DFT results

GFN1-xTB (tight binding) predicts that ordered PbTe0.25Se0.75 [Pm-3m] (-1.2% uniaxial strain parallel to [111]) (remark: without LO-TO splitting) has a top zone-centre optical mode of 113 cm-1. MS2 gives Re3Ir intermetallic [I4/mmm] (under biaxial strain of -2% in the (001) plane) a computed electronic band gap of 0.00 eV. rVV10 gives zinc-blende boron arsenide an atomic volume of 14.1 Å³/atom. In experiments on it, the volume is 13.63 Å³/atom (diffraction). DFT-PBEsol gives cubic PbTiO3 [Pm-3m] (at 8 GPa) a direction-averaged hole mass m_h (harmonic mean) of 0.397 m_0. MACE-MPA-0 (machine-learned potential) predicts that YAgOTe [P3m1] (remark: doubtful: it relaxed to a cell whose proportions differ from the given one's by over 8%) has a B_0 of 56 GPa. rev-vdW-DF2 predicts that tantalum rhenium selenide (TaReSe4) [P-3m1] (P = 6 GPa) has a computed electronic band gap of 0.00 eV. PBE+U predicts that RbK2Ni2O4 [Cmcm] has a net magnetic moment μ of 0.11 μB/atom. r2SCAN+rVV10 gives 3R graphite (carbon) a minimum optical phonon frequency ω_min at the Γ point (imaginary modes negative) of 877.3 cm-1. DFT-PBE gives samarium cobalt indium silicide (SmCo4In2Si4) [I-42m] a unit-cell parameter a of 6.607 Å and a c-axis length of 7.890 Å. DFT-PBE gives zirconium diselenide [P42/nmc] (P = 2 GPa) an atomic volume of 23.6 Å³/atom. RPBE predicts that B2 CoTi [Pm-3m] has a B_0 of 153 GPa. Experiment gives it a bulk modulus of 154 GPa. DFT-PBE predicts that ordered Ga0.5Al0.5As [P3m1] has an atomic volume of 23.7 Å³/atom. PBE+U predicts that V3BiO4F6 [I4/mmm] has an atomic volume of 10.3 Å³/atom. GW (G0W0 from PBE) gives rock-salt rubidium chloride [Fm-3m] a computed minimum direct energy gap of 7.843 eV. Experimentally, RbCl (Fm-3m) has a band gap of 8.3 eV. PET-OMat-S (machine-learned potential) gives L12 Ni3Pd a minimum optical phonon frequency ω_min at the Γ point (imaginary modes negative) of 164.0 cm-1. SevenNet-l3i5 (machine-learned potential) predicts that CoPtPdZn [Pmm2] (remark: without LO-TO splitting) has a top zone-centre optical mode of 183 cm-1. revPBE gives 6H-SiC [P63mc] (+4.5% biaxial strain in the (0001) plane) a computed minimum direct energy gap of 3.009 eV. When unstrained SiC (3C, F-43m) is measured, the smallest direct gap is 6.0 eV (298 K). DFT-PBEsol gives GeSi5N8 [I-4] (+3% biaxial strain in the (001) plane) a unit-cell parameter a of 6.697 Å, a c-axis length of 6.336 Å, a density of 3.800 g/cm³, a mean nearest-neighbour (NN) spacing of 1.766 Å, a shortest Ge nearest-neighbour distance of 1.850 Å and a distance from Ge to its farthest first-shell neighbor of 1.850 Å. PBE+D3(BJ) predicts that W3MoS6Se2 [P3m1] has a computed minimum direct energy gap of 1.106 eV. DFT-PBEsol gives EuAu3 intermetallic [Fm-3m] a formation energy from the elements of -0.53 eV/atom. DFT-PBE predicts that Mn2Ga7Pb3 [C2/c] has a unit-cell parameter a of 9.713 Å, a lattice parameter b of 10.16 Å, a c-axis length of 9.996 Å and an interaxial angle β in the conventional cell of 94.20 deg. PET-OMat-S (machine-learned potential) gives ZrTi3Si2Ge2 [Pmm2] a formation energy from the elements of -0.50 eV/atom. DFT-PBEsol predicts that ordered CdS0.5Te0.5 [P3m1] has a minimum optical phonon frequency ω_min at the Γ point (imaginary modes negative) of 31.65 cm-1. DFT-PBE predicts that rock-salt PbSe [Fm-3m] (-3% uniaxial strain along [111], other dimensions held) has a mean nearest-neighbour (NN) spacing of 3.078 Å, a shortest Se nearest-neighbour distance of 3.078 Å and a distance from Se to its farthest first-shell neighbor of 3.078 Å.